Benchmark for ThIr2 (Fd-3m)

### Band gap
| source | value | notes |
|---|---|---|
| r2SCAN meta-GGA | 0.00 eV | calculated |
| DFT-LDA | 0.00 eV | calculated |
| DFT (PBE) | 0.00 eV | calculated |
| r²SCAN+rVV10 | 0.00 eV | calculated |
| DFT (PBEsol) | 0.00 eV | calculated |
| AM05 | 0.00 eV | calculated |
| lab | 0 eV | a metal, no gap |

### Volume
| source | value | notes |
|---|---|---|
| DFT-LDA | 18.27 Å³/atom | calculated |
| r2SCAN meta-GGA | 18.84 Å³/atom | calculated |
| r²SCAN+rVV10 | 18.64 Å³/atom | calculated |
| SevenNet-0 (machine-learned potential) | 19.13 Å³/atom | calculated |
| DFT (PBEsol) | 18.41 Å³/atom | calculated |
| DFT (PBE) | 19.09 Å³/atom | calculated |
| AM05 | 18.32 Å³/atom | calculated |
| MACE-MPA-0 (machine-learned potential) | 19.09 Å³/atom | calculated |
| lab | 18.60 Å³/atom | diffraction |
| lab | 18.73 Å³/atom | diffraction |

### Lattice constant a
| source | value | notes |
|---|---|---|
| DFT (PBEsol) | 7.617 Å | calculated |
| r2SCAN meta-GGA | 7.674 Å | calculated |
| lab | 7.664 Å | C15 |

### Formation energy
| source | value | notes |
|---|---|---|
| DFT (PBE) | -0.808 eV/atom | calculated |
| the RPA on formation and cohesion (on r²SCAN's orbitals) | -0.75 eV/atom | calculated |
| DFT (PBEsol) | -0.796 eV/atom | calculated |
| r2SCAN meta-GGA | -0.864 eV/atom | calculated |
| DFT-LDA | -0.818 eV/atom | calculated |
| SevenNet-0 (machine-learned potential) | -0.845 eV/atom | calculated |
| r²SCAN+rVV10 | -0.858 eV/atom | calculated |
| AM05 | -0.8 eV/atom | calculated |
| MACE-MPA-0 (machine-learned potential) | -0.821 eV/atom | calculated |
| lab | -234 kJ/mol, or -0.8084 eV/atom | formation enthalpy, high-temperature direct synthesis calorimetry |
| lab | -234 kJ/mol, or -0.808 eV per atom | formation enthalpy, give or take 0.035, by high-temperature direct synthesis calorimetry |

### Debye temperature
| source | value | notes |
|---|---|---|
| DFT (PBEsol) | 272.9 K | calculated |
| SevenNet-0 (machine-learned potential) | 157.7 K | calculated |
| MACE-MPA-0 (machine-learned potential) | 202.7 K | calculated |
| r2SCAN meta-GGA | 263 K | calculated |
| lab | 230 K | calorimetric, T³ term of the low-temperature heat capacity |